{"compound": "MgGeO3", "space_group": "Cm", "method": "PBEsol", "remark": "doubtful: the gap is so narrow that the bands may be crossed or inverted", "calculated smallest direct gap [eV]": 0.232, "expt.": "MgGeO3 (Pbca): optical gap = 5.68 eV (polycrystal, 295 K, diffuse reflectance)"}
{"compound": "Cd6Ca2SiGe", "space_group": "P4mm", "system": "uniaxial strain ε = -0.8% along [001]", "method": "PBE", "remark": "doubtful", "density of states within about 0.2 eV of the Fermi level [states/eV per atom]": 0.342}
{"compound": "MoWS4", "system": "atomically thin sheet, biaxial strain ε∥ = +0.75%", "method": "PBEsol", "remark": "doubtful", "hole mass (harmonic mean over directions) [m_e]": 0.476}
{"compound": "MoSSe", "space_group": "P-6m2", "system": "under biaxial strain of +1.5% in the (0001) plane, other dimensions fixed", "method": "GFN1-xTB (tight binding)", "remark": "doubtful: it relaxed to a cell whose proportions differ from the given one's by over 8%", "lowest optical phonon at the zone centre (negative if imaginary) [cm⁻¹]": 16.53}
{"compound": "Ag2CoBi", "space_group": "Fm-3m", "system": "on the lattice of Ag2CoSn", "method": "PBE", "net moment [μB per atom]": 0.34}
{"compound": "Cr2FeSe4", "space_group": "C2/m", "system": "+1.5% isotropic strain within the (010) plane", "method": "LDA", "longest distance from Se to its first shell of neighbours [Å]": 2.573, "strain normal to the (010) plane [%]": -1.429}
{"compound": "Os4GeSi3", "space_group": "R3", "system": "+1.5% isotropic strain within the (11-20) plane", "method": "PBEsol", "lattice constant c [Å]": 8.491, "density [g/cm³]": 13.65, "mean distance to the nearest neighbour [Å]": 2.395, "shortest distance from Os to its first shell of neighbours [Å]": 2.377, "longest distance from Os to its first shell of neighbours [Å]": 2.996, "strain normal to the (11-20) plane [%]": -1.072}
{"compound": "Sn2Co3Mn3", "space_group": "Amm2", "system": "-2% isotropic strain within the (001) plane", "method": "CHGNet 0.3.0 (machine-learned potential)", "volume [Å³ per atom]": 13.8}
{"compound": "Mo2W2Se5Te3", "space_group": "P3m1", "method": "HSE06@PBE", "remark": "doubtful: the k-points may have missed a band edge, or a crossing of bands", "calculated smallest direct gap [eV]": 1.161}
{"compound": "rocksalt BaSe", "space_group": "Fm-3m", "method": "PBE", "volume [Å³ per atom]": 37.2, "expt.": "volume = 35.94 Å³/atom (diffraction)"}
{"compound": "wurtzite CuCl", "system": "under biaxial strain of +1% in the (0001) plane, other dimensions fixed", "method": "SevenNet-l3i5 (machine-learned potential)", "lowest optical phonon at the zone centre (negative if imaginary) [cm⁻¹]": 33.10}
{"compound": "TiZrBa2O6", "space_group": "Fm-3m", "method": "PBE", "volume [Å³ per atom]": 14.0}
{"compound": "LiAgCO3", "space_group": "P1", "system": "P1 order with 67% unlike pairs", "method": "PBEsol+D3", "remark": "doubtful: it relaxed to a cell whose proportions differ from the given one's by over 8%", "mean electron mass [electron masses]": 0.88}
{"compound": "Mn2AsPS6", "system": "atomically thin sheet, biaxial strain ε∥ = +3%", "method": "LDA", "ionization potential [eV]": 5.52}
{"compound": "AuBe5-type Ni5Hf", "method": "r2SCAN+rVV10", "calculated band gap [eV]": 0.00}
{"compound": "Al2GaInO6", "space_group": "Cm", "system": "uniaxial strain ε = -1% along [100]", "method": "PBE", "mean electron mass [electron masses]": 0.30}